orthorhombic B5N4P [Imm2, no. 44]; PET-OMAD-S (machine-learned potential); lowest optical phonon frequency at Γ (imaginary shown as negative) 303.3 cm^-1
tetragonal ZnPbP2 [I-42d, no. 122]; WC; bulk modulus B 66 GPa
CuGaSnTe4 [I-4]; DFT (PBEsol) (remark: without LO-TO splitting); highest optical phonon frequency at Γ 201 cm^-1
VRuAgZn [F-43m], on the lattice of VRuRhZn; HSEsol; computed E_gap 0.00 eV
Au6MgAl [Fm-3m]; EAM (force field); Voigt–Reuss–Hill shear modulus 26.51 GPa; modulus of elasticity (Hill average) 74.75 GPa; C11 156.2 GPa; C12 128.6 GPa; C44 40.92 GPa; ν (Hill average) 0.410
monoclinic K2ThGeSeS3 [Pm, no. 6], at the lattice parameters of K2ThSnSeS3; HSE06 hybrid DFT; computed minimum direct band gap 2.905 eV
KAgMgS2 [P2/c]; DFT (PBEsol); average electron effective mass 0.40 m0
InAlBAs3 [Cm]; PET-MAD-S 1.6 (machine-learned potential) (remark: without LO-TO splitting); highest optical phonon frequency at Γ 591 cm^-1
orthorhombic ordered In0.6Al0.4P0.4As0.6 [Imm2, no. 44], [100]–[001] shear strain: +4.5%; BLYP; strain energy per atom 6.947 meV atom⁻¹; shear component of the stress tensor 1.798 GPa
tetragonal FeAg2Cu [P4/mmm, no. 123]; DFT (PBEsol); near-Fermi-level density of states (DOS, window half-width ≈ 0.2 eV) 0.633 states/eV per atom; average vF 4.653 10⁵ m/s; spin polarisation near the Fermi level -53.41 %; Voigt–Reuss–Hill shear modulus 48.18 GPa; modulus of elasticity (Hill average) 129.8 GPa; C11 224.6 GPa
orthorhombic KLaGe2O6 [Imm2, no. 44]; HSE06 hybrid DFT; volume 10.9 Å³/atom
cubic AlN [F-43m, no. 216], under an applied pressure of 4 GPa; vdW-DF2; volume 10.7 Å³/atom [measured: AlN (P63mc) at ambient pressure: volume 10.43 Å³/atom (diffraction)]